DFT results

CaInN (P4/nmm)
functional: r2SCAN+rVV10
formation energy: -0.7 eV per atom

HgZn7S8 (P3m1)
functional: r2SCAN+D4
remark: doubtful: it includes the strain energy of another functional's geometry
formation energy: -0.9 eV per atom

Zr2S3Te (Pm)
functional: optB88-vdW
formation energy: -1.6 eV per atom

AgPdIn2Bi2 (F222)
functional: MS0
formation energy: -0.1 eV per atom

Sn5Ge4Pb3 (Cm)
functional: N12
formation energy: 0.2 eV per atom

Ag2ZnTiTe4 (I-4)
functional: r2SCAN+SOC
remark: doubtful: it includes the strain energy of another functional's geometry
formation energy: -0.4 eV per atom

HfTi2Cu2NiAl3 (Amm2)
functional: MACE-MPA-0 (machine-learned potential)
formation energy: -0.4 eV per atom

GeSiCSn (P-4m2)
functional: PBEsol
formation energy: 0.5 eV per atom

MnNi2Al (Fm-3m)
functional: LDA
formation energy: -0.3 eV per atom
experiment: MnNi2Al (alloy, Pm-3m): formation enthalpy = -128 kJ/mol, or -0.3317 eV/atom (high-temperature direct reaction calorimetry)

SrBi2In2O7 (R32)
functional: MS-PBEl
formation energy: -1.4 eV per atom

AgHgPS4 (Pc)
functional: PBEsol
formation energy: -0.2 eV per atom

TaFe2Ga (Fm-3m)
functional: r2SCAN
formation energy: -0.1 eV per atom

CaCu2Te2 (P-3m1)
functional: r2SCAN
formation energy: -0.7 eV per atom

LiCdPS4 (I-4)
functional: r2SCAN
formation energy: -0.8 eV per atom

SnSi5C6 (P1)
functional: HSE06
formation energy: 0.4 eV per atom

Mg2SnSiAs4 (I-4)
functional: HSE06
formation energy: -0.4 eV per atom

TiRhCu (C2/c)
functional: MACE-MPA-0 (machine-learned potential)
formation energy: -0.5 eV per atom

TaNbC (P31m)
functional: vdW-DF-cx
formation energy: -0.6 eV per atom

Au3VS3Se (R3m)
functional: MACE-MPA-0 (machine-learned potential)
formation energy: -0.2 eV per atom

CaAg4Sb2 (R-3m)
functional: OFR2
formation energy: -0.3 eV per atom

Fe3CoNi (Cmcm)
functional: vdW-DF-cx
remark: doubtful: it includes the strain energy of another functional's geometry
formation energy: 0.0 eV per atom

Ti2VAlC2 (P63mc)
functional: PBEsol
formation energy: -0.8 eV per atom

LaTlS2 (R-3m)
functional: RPA@r2SCAN
formation energy: -1.7 eV per atom

AuAlSe2 (C2/c)
functional: PET-OMat-S (machine-learned potential)
formation energy: -0.5 eV per atom

YCu2GeSi (I4mm)
functional: AM05
formation energy: -0.6 eV per atom

TiTaNiAu (P4mm)
functional: optB88-vdW
formation energy: -0.3 eV per atom

KSnAlF6 (P1)
functional: HSE06
remark: doubtful: it includes the strain energy of another functional's geometry
formation energy: -3.1 eV per atom

W3Ta (Pm-3n)
functional: MACE-MPA-0 (machine-learned potential)
formation energy: 0.1 eV per atom

PtPdSi (F-43m)
functional: MACE-MPA-0 (machine-learned potential)
formation energy: -0.7 eV per atom

Sr2ThCu2S5 (C2/m)
functional: r2SCAN
formation energy: -1.8 eV per atom

EuPdGe3 (I4mm)
functional: SevenNet-l3i5 (machine-learned potential)
formation energy: -0.6 eV per atom

WMo2Pt (P42/mmc)
functional: r2SCAN
formation energy: -0.1 eV per atom